Calculated properties

When rhombohedral Zn3CdS3Se (R3m, rhombohedral) is calculated with PBEsol (remark: without LO-TO splitting), the maximum zone-center phonon frequency (no LO-TO splitting) is 307 cm⁻¹.
We ran PBEsol on trigonal KCs2At3 (P-3m1, trigonal) (in the unit cell of Rb2KAt3) (remark: without LO-TO splitting) and found that its maximum zone-center phonon frequency (no LO-TO splitting) is 116 cm⁻¹.
We ran HSE06 on orthorhombic TaGa intermetallic (Cmcm, orthorhombic) (remark: without LO-TO splitting) and found that its maximum zone-center phonon frequency (no LO-TO splitting) is 304 cm⁻¹.
When rhombohedral SrBaSbI (R3m, rhombohedral) is calculated with PET-OMat-S (machine-learned potential) (remark: without LO-TO splitting), the maximum zone-center phonon frequency (no LO-TO splitting) is 119 cm⁻¹.
When monoclinic V2Al3 intermetallic (C2/m, monoclinic) ([001] axis strained uniaxially by -1%) is calculated with PBEsol (remark: without LO-TO splitting), the maximum zone-center phonon frequency (no LO-TO splitting) is 374 cm⁻¹.
We ran PET-OMat-S (machine-learned potential) on Mg2InN (R-3m) (remark: without LO-TO splitting) and found that its maximum zone-center phonon frequency (no LO-TO splitting) is 474 cm⁻¹.
When cubic titanium palladium germanide TiPdGe (F-43m, cubic) ((110) biaxial strain, ε∥ = +1.5%, ε⊥ = 0) is calculated with PET-OMat-S (machine-learned potential) (remark: without LO-TO splitting), the maximum zone-center phonon frequency (no LO-TO splitting) is 231 cm⁻¹.
We ran optB88-vdW on monoclinic Ag2Te2Se (C2/m, monoclinic) (remark: without LO-TO splitting) and found that its maximum zone-center phonon frequency (no LO-TO splitting) is 165 cm⁻¹.
We ran HSE06 on monoclinic ordered Sr0.5Ca0.5N2 (C2, monoclinic) (+2% strain along [010], no Poisson relaxation) (remark: without LO-TO splitting) and found that its maximum zone-center phonon frequency (no LO-TO splitting) is 1659 cm⁻¹.
We ran r2SCAN on rock-salt TiC ([001] axis strained uniaxially by -1.5%) (remark: without LO-TO splitting) and found that its maximum zone-center phonon frequency (no LO-TO splitting) is 548 cm⁻¹.
We ran r2SCAN+D3(BJ) on monoclinic PtHfS3Se (Cm, monoclinic) (remark: without LO-TO splitting) and found that its maximum zone-center phonon frequency (no LO-TO splitting) is 333 cm⁻¹.
When rhombohedral vanadium lead oxide VPbO2 (R-3m, rhombohedral) is calculated with r2SCAN (remark: without LO-TO splitting), the maximum zone-center phonon frequency (no LO-TO splitting) is 516 cm⁻¹.
When orthorhombic Ta5Cu intermetallic (Cmmm, orthorhombic) is calculated with MACE-MPA-0 (machine-learned potential) (remark: without LO-TO splitting), the maximum zone-center phonon frequency (no LO-TO splitting) is 144 cm⁻¹.
When trigonal BeMgPH (P3m1, trigonal) is calculated with PBEsol (remark: without LO-TO splitting), the maximum zone-center phonon frequency (no LO-TO splitting) is 1500 cm⁻¹.
When monoclinic Sn2GeSiO8 (C2/m, monoclinic) is calculated with r2SCAN (remark: without LO-TO splitting), the maximum zone-center phonon frequency (no LO-TO splitting) is 833 cm⁻¹.
We ran HSE06 on monoclinic ZrTiTa4Mo6 intermetallic (C2/m, monoclinic) (at 7.5 GPa) (remark: without LO-TO splitting) and found that its maximum zone-center phonon frequency (no LO-TO splitting) is 265 cm⁻¹.
We ran PET-OMAD-S (machine-learned potential) on BaAg2Sn2 (I4/mmm) (remark: without LO-TO splitting) and found that its maximum zone-center phonon frequency (no LO-TO splitting) is 157 cm⁻¹.
We ran HSE06 on tetragonal MoRh3Al2 intermetallic (P4/mmm, tetragonal) (remark: without LO-TO splitting) and found that its maximum zone-center phonon frequency (no LO-TO splitting) is 396 cm⁻¹.
When Zr2SnN (R-3m) is calculated with r2SCAN (remark: without LO-TO splitting), the maximum zone-center phonon frequency (no LO-TO splitting) is 512 cm⁻¹.
When rhombohedral lithium sodium indium chloride Li2NaInCl6 (R3, rhombohedral) is calculated with r2SCAN (remark: without LO-TO splitting), the maximum zone-center phonon frequency (no LO-TO splitting) is 285 cm⁻¹.
We ran PET-OMAD-S (machine-learned potential) on orthorhombic SnHfS2Se2 (Imm2, orthorhombic) (remark: without LO-TO splitting) and found that its maximum zone-center phonon frequency (no LO-TO splitting) is 316 cm⁻¹.
When ScPtCuIn (F-43m) is calculated with BEEF-vdW (remark: without LO-TO splitting), the maximum zone-center phonon frequency (no LO-TO splitting) is 209 cm⁻¹.
We ran r2SCAN on tetragonal barium silver selenide BaAg2Se2 (I4/mmm, tetragonal) (remark: without LO-TO splitting) and found that its maximum zone-center phonon frequency (no LO-TO splitting) is 165 cm⁻¹.
When trigonal NiCu3Al2 intermetallic (P-3m1, trigonal) is calculated with EAM (force field) (remark: without LO-TO splitting), the maximum zone-center phonon frequency (no LO-TO splitting) is 280 cm⁻¹.
When tetragonal GeO2 (+4.5% [001]/[110] shear strain) is calculated with SevenNet-l3i5+D3(BJ) (machine-learned potential) (remark: without LO-TO splitting), the maximum zone-center phonon frequency (no LO-TO splitting) is 816 cm⁻¹. When unstrained GeO2 (rutile, P42/mnm) is measured, the highest zone-centre phonon is 870 cm⁻¹ (single crystal, nonpolarized backscattering Raman).
When monoclinic rubidium indium lutetium sulfide Rb2InLuS4 (P2/m, monoclinic) is calculated with PBEsol (remark: without LO-TO splitting), the maximum zone-center phonon frequency (no LO-TO splitting) is 283 cm⁻¹.
When triclinic bismuth aluminum gallium oxide Bi4Al3GaO12 (P-1, triclinic) is calculated with r2SCAN (remark: without LO-TO splitting), the maximum zone-center phonon frequency (no LO-TO splitting) is 704 cm⁻¹.
When Ag2Au (I4/mmm) (+3% biaxial strain in the (001) plane, other dimensions held) is calculated with HSE06 (remark: without LO-TO splitting), the maximum zone-center phonon frequency (no LO-TO splitting) is 122 cm⁻¹.
When tetragonal barium titanium nitride BaTiN2 (I-42d, tetragonal) is calculated with r2SCAN (remark: without LO-TO splitting), the maximum zone-center phonon frequency (no LO-TO splitting) is 855 cm⁻¹.
When Mg2PN3 (Cmc21) is calculated with PBEsol (remark: without LO-TO splitting), the maximum zone-center phonon frequency (no LO-TO splitting) is 985 cm⁻¹.
We ran r2SCAN+D3(BJ) on H2P2ZrO6 (P-3m1) (remark: without LO-TO splitting) and found that its maximum zone-center phonon frequency (no LO-TO splitting) is 2543 cm⁻¹.
When 4H-SnS2 (P63mc, hexagonal) (at 4 GPa) is calculated with rev-vdW-DF2 (remark: without LO-TO splitting), the maximum zone-center phonon frequency (no LO-TO splitting) is 356 cm⁻¹. When SnS2 (P-3m1) at ambient pressure is measured, the highest zone-centre phonon is 339 cm⁻¹ (single crystal, room-temperature far-infrared reflectivity).